DFT results

crystal; space group; method; volume per atom [Å3/atom]; observed
Li4Cu2GaGe; P-4m2; r2SCAN meta-GGA; 13.0; -
rhombohedral Ba₈RhAs₃I₄; R-3m, #166; r2SCAN+rVV10; 40.1; -
monoclinic LaEuGe₂O₇; C2, #5; r2SCAN meta-GGA; 15.2; -
tetragonal MoCo₃Ni₁₂; P4/mmm, #123; r2SCAN meta-GGA; 10.9; -
triclinic C₁₆H₁₀N₄O₄; P-1, #2; r2SCAN+rVV10; 10.6; -
V2Fe3Pt4; C2/m; r2SCAN meta-GGA; 13.9; -
monoclinic BaZrI₆; C2/m, #12; r2SCAN+rVV10; 44.5; -
rhombohedral Ir₂(SO₄)₃; R-3, #148; r2SCAN meta-GGA; 12.6; -
monoclinic NbIrSe₄; Cm, #8; r2SCAN+rVV10; 21.9; -
monoclinic Mn₃O₅(OH); Cm, #8; r2SCAN+U; 9.3; -
Sr2CrN3; P-1; r2SCAN meta-GGA; 15.6; volume = 15.60 Å³/atom (173 K, diffraction)
monoclinic Cs₃NaTh₂Te₆; C2/m, #12; r2SCAN+rVV10; 41.8; -